Calculated properties

- LaMg8Al4 (211) surface in I4/mmm: r2SCAN meta-GGA surface energy 0.89 J/m²
- Zn2Sc2O5 in R3m, neutral V_O: r2SCAN meta-GGA change of the net moment by a vacancy 0.00 μB
- Na2SeO4 (sodium selenate) in Fddd: r2SCAN+rVV10 volume 13.5 Å³ per atom [experiment: volume 13.94 Å³/atom (diffraction)]
- ZrTe4 in P4/mcc: r2SCAN meta-GGA energy of formation -0.66 eV per atom
- ScCo3C (100) surface in Pm-3m, slab: large: RPBE adsorption energy of H by RPBE -1.08 eV
- In3GaSb4 in P-43m: r2SCAN+rVV10 density 5.66 g/cm³, energy above competing phases 12 meV/atom, cohesive energy 2.96 eV/atom
- MgCdTe2 in P-4m2: the study of doping limits (r2SCAN, against HSE06's band edges) n-type doping limit below the conduction-band bottom -0.08 eV, p-type doping limit above the valence-band top 0.09 eV, higher doping limit 0.09 eV
- Ba3In2WO9 in P-3m1: HSE06 hybrid DFT calculated band gap 3.99 eV
- LaB2O4F in Pbca, neutral V_B: r2SCAN meta-GGA change of the net moment by a vacancy 1 μB
- Hg2CdS3 (010) surface in Cc: HSE06, as a correction to r2SCAN+rVV10 ionisation energy by HSE06 6.36 eV, electron affinity by HSE06 at the most stable face 5.41 eV
- Ca3GaN3 in P6_3/m: r2SCAN+rVV10 shear modulus 59 GPa, Young's modulus 145 GPa
- Na2HfSi2O7 in P-1: r2SCAN+rVV10 bulk modulus 79 GPa
- Tb2Hf2O7 pyrochlore, ion: Cu, by: interstitial, directions: 1: r2SCAN (on a learned potential's structures, which DFT didn't relax again where its forces were small, with any size correction from that potential's own relaxations) (remark: here with no correction for the supercell's size) migration barrier for interstitial Cu along the easiest path 1.294 eV
- Al2CS in P-4m2: r2SCAN meta-GGA net moment 0.00 μB per atom
- Mg4VO5 in C2/m: HSE06 hybrid DFT largest atomic moment 2.19 μB, magnetisation 0.00 T, lead of parallel spins over the best other order -148 meV per magnetic atom
- Ca3GaO in Pm-3m: r2SCAN+rVV10 shear modulus 44 GPa, Young's modulus 105 GPa
- MgZn2S3 (100) surface in Cmc2_1: the study of adsorption in HSE06+D4 (starting from r2SCAN's structures) adsorption energy of H by HSE06+D4 1.92 eV
- CuTi6N4 in Cmcm: r2SCAN meta-GGA net moment 0.00 μB per atom
- Ta7Ru6B8 (21-31) surface in P6/m: r2SCAN+rVV10 surface energy 3.44 J/m²
- Zr3TiN4 in R-3m: DFT (PBEsol) energy of formation -1.90 eV per atom
- Ir3Al4 (01-15) surface in R-3m: r2SCAN meta-GGA surface energy 1.85 J/m²
- GdCo2Si2 (105) surface in I4/mmm: r2SCAN meta-GGA surface energy 1.87 J/m²
- NaSmTe2 in R-3m: HSE06 hybrid DFT (remark: 4f levels left out) calculated band gap 1.72 eV
- ZrOsAs in Pnma, (210) surface: the study of adsorption in HSE06+D4 (starting from r2SCAN's structures) adsorption energy of H by HSE06+D4 -1.02 eV